Simulation summary

- Cs3TeI (Pm-3m): r²SCAN+rVV10 volume 74 Å³/atom
- BaNiH3 (P63/mmc): r2SCAN magnetic moment 0.0 μB/atom
- NdPd2Ag5 (I4/mmm): the learned potential PET-OMat, at its own relaxed structure and not DFT's volume in a learned potential, at its own relaxed structure 18.62 Å³ per atom, formation energy in a learned potential, at its own relaxed structures -0.306 eV per atom, energy above rivals in a learned potential, at its own relaxed structures 6 meV per atom
- LiVF3 (R-3): r²SCAN+U volume 11 Å³/atom
- Ni3In2S2 (R-3m): r2SCAN density 6.94 g/cm³, energy above competing phases -66 meV/atom, cohesive energy 4.01 eV/atom, states at Fermi level 0.42 per eV per atom
- tetragonal antiperovskite Mn3GeN (I4/mcm): PBE largest atomic moment 2.20 μB, magnetisation 0.33 T, size of the spin polarisation at Fermi level 37 % [experimental value: saturation moment per atom = 0.158 μB (T4 tetragonal, approximate, extrapolated to 0 K and infinite field)]
- Ba3Cr2O8 (C2): r2SCAN volume 16 Å³/atom [experimental value: Ba3Cr2O8 (R-3m): volume = 15.74 Å³/atom (diffraction)]
- Sr2Fe3O6I (Fmm2): r2SCAN density 4.06 g/cm³, energy above competing phases 28 meV/atom, cohesive energy 5.10 eV/atom
- NaTlPbO2 (C2/m): the learned potential PET-MAD, at its own relaxed structure and not DFT's volume, as a learned potential alone relaxes it 19.77 Å³ per atom, formation energy, as a learned potential alone relaxes it -1.188 eV per atom, energy above rivals, as a learned potential alone relaxes it -6 meV per atom
- BiIrTe (P213): r²SCAN+D4 density 12.54 g/cm³, energy above competing phases -95 meV/atom [experimental value: BiIrTe (pyrite-type derivative): density = 12.79 g/cm³ (298 K, X-ray density)]
- Y3Sc2Al3O12 garnet: DD-r²SCANH with spin-orbit coupling calculated band gap 7.4 eV [experimental value: band gap = 6.0 eV (garnet, 298 K)]
- Cs3(OH)3·2H2O (Pm): r²SCAN+rVV10 magnetic moment 0.0 μB/atom
- HoAu3 (Pmmn): r2SCAN bulk modulus 118 GPa
- BaCu2O4 (Fmmm): r2SCAN bulk modulus 68 GPa
- MnZn2 (Fd-3m): r2SCAN density 7.15 g/cm³, energy above competing phases 6 meV/atom, cohesive energy 2.16 eV/atom, states at Fermi level 0.25 per eV per atom
- Rb2MnBr4 (I4/mmm): HSE06 narrowing of the HSE06 gap on aligning the spins 1.05 eV, HSE06 gap with parallel spins 3.57 eV
- CaSnO3 (Pnma): PBE shear modulus 77.3 GPa, Young's modulus 197 GPa [experimental value: shear modulus = 89.3 GPa (powder, ultrasonic interferometry)]
- TiMnBe (Cmcm): PBE formation energy -0.2 eV/atom
- CeOF (P4/nmm): r2SCAN density 6.25 g/cm³, energy above competing phases 28 meV/atom, cohesive energy 6.61 eV/atom
- Ce3Sc2Zr2Cu3 (P4/mmm): PBE magnetic moment 0.0 μB/atom
- RbLi4Br5 (Cc): r²SCAN+rVV10 formation energy -1.7 eV/atom
- vacancy-ordered double perovskite Rb2ZrCl6 (Fm-3m): r²SCAN+rVV10 formation energy -2.3 eV/atom
- C2H3N2Cl2 (P-1): r²SCAN+D4 calculated least direct gap 1.80 eV
- CsCrCl2F (P3_121): r2SCAN magnetic moment 0.8 μB/atom
- rock-salt SnS (Fm-3m): r²SCAN+rVV10 bulk modulus 61 GPa [experimental value: SnS (Pnma): bulk modulus = 38.68 GPa (polycrystal, 97% dense, ultrasonic speeds)]
- Rb3AuO2 (P4_2/mnm): r²SCAN+rVV10 volume 25 Å³/atom
- CaGa6N6 (P-3m1): r²SCANh volume 12 Å³/atom
- ThIrC6 (Fmmm), without spin polarization: r²SCAN+rVV10 formation energy -0.2 eV/atom
- NaMn2AsTe (P3m1): r²SCAN+rVV10 formation energy -0.6 eV/atom
- Ca2B2O5 (P-1): r2SCAN density 2.75 g/cm³, energy above competing phases 2 meV/atom, cohesive energy 6.48 eV/atom [experimental value: Ca2B2O5 (P21/c): density = 2.85 g/cm³]
- TiCrAs (I4/mmm), double counting: fixed, kelvin: 600: PBEsol+DMFT at 600 K with a fixed double counting magnetic ions' share of the states at the poorer edge of the gap by DMFT, taken as 0 if there is no gap or a wide band sets it 0.0 %
- YCl (R-3m): PBE magnetic moment 0.4 μB/atom